{"compound": "SiO2", "space_group": "Imma", "system": "+1.6% biaxial strain in the (100) plane, other dimensions held", "method": "HSE06@PBE", "theoretical lowest direct bandgap [eV]": 7.077, "experiment": "unstrained SiO2 (P42/mnm): optical gap = 8.75 eV (single crystal, 290 K, optical absorption threshold)"}
{"compound": "Si2GeSn", "space_group": "P-4m2", "system": "+1% biaxial strain in the (110) plane", "method": "DFT (PBEsol)", "remark": "doubtful: the gap is so narrow that the bands may be crossed or inverted", "theoretical energy band gap [eV]": 0.02}
{"compound": "Ga5BAs6", "space_group": "P3m1, #156", "method": "DFT-LDA", "V/N [Å³/atom]": 21.0}
{"compound": "Sn5ZnO6", "space_group": "Pmm2, #25", "method": "GLLB-SC", "harmonic average of the effective mass of holes over crystal directions [mₑ]": 0.814}
{"compound": "RbKCd2F6", "space_group": "Fm-3m", "method": "vdW-DF2", "G_Hill [GPa]": 23.70, "Young's modulus (Voigt–Reuss–Hill average) [GPa]": 62.53, "elastic stiffness coefficient c11 [GPa]": 109.0, "elastic stiffness coefficient c12 [GPa]": 31.95, "elastic stiffness coefficient c44 [GPa]": 16.94}
{"compound": "lonsdaleite silicon", "method": "revPBE", "V/N [Å³/atom]": 20.7, "experiment": "Si (Fd-3m): volume = 20.02 Å³/atom (diffraction)"}
{"compound": "Mn2CuAuIn8", "space_group": "P422, #89", "method": "MACE-MPA-0 (machine-learned potential)", "V/N [Å³/atom]": 21.4}
{"compound": "Li5MnF8", "space_group": "Cmmm, #65", "method": "PBE+U", "V/N [Å³/atom]": 10.5}
{"compound": "Ir2Au2Ga3Si3", "space_group": "Pm, #6", "system": "lattice fixed to that of Ir2Au2Ga3Al3", "method": "DFT-LDA", "density of states within about 0.2 eV of the Fermi energy [states/eV per atom]": 0.338}
{"compound": "Hg2BeTe3", "space_group": "P3m1", "method": "DFT (PBEsol)", "remark": "without LO-TO splitting", "highest-frequency Γ mode without LO–TO splitting [cm-1]": 458}
{"compound": "PbMgSSe", "space_group": "Pmm2", "method": "MACE-MPA-0 (machine-learned potential)", "lowest zone-centre optic mode frequency (negative when imaginary) [cm-1]": 63.95}
{"compound": "Mn2Fe3Co7", "space_group": "Fmmm, #69", "method": "MEAM (force field)", "bulk modulus B_0 [GPa]": 200}